DFT results

crystal, symmetry, system, experiment, method, remark, top zone-centre optical mode [cm^-1]
tetragonal CaF₂, P4₂/mnm, -, "CaF2 (fluorite, Fm-3m): highest zone-centre phonon 323 cm⁻¹ (single crystal, 300 K, Raman spectroscopy)", DFT-PBEsol, without LO-TO splitting, 427
orthorhombic Ca₂SiO₄, Pbam, -, -, rigid-ion Morse (force field), without LO-TO splitting, 869
orthorhombic InNbO₄, Pnc2, (001) plane strained biaxially by -2.4%, "unstrained InNbO4 (P2/c): highest zone-centre phonon 817 cm⁻¹ (powder, Raman spectroscopy)", r²SCAN+D3(BJ), without LO-TO splitting, 861
ilmenite (TiFeO₃), -, -, "highest zone-centre phonon 681.7 cm⁻¹ (ilmenite, 300 K, Raman spectroscopy)", DFT-r2SCAN, without LO-TO splitting, 613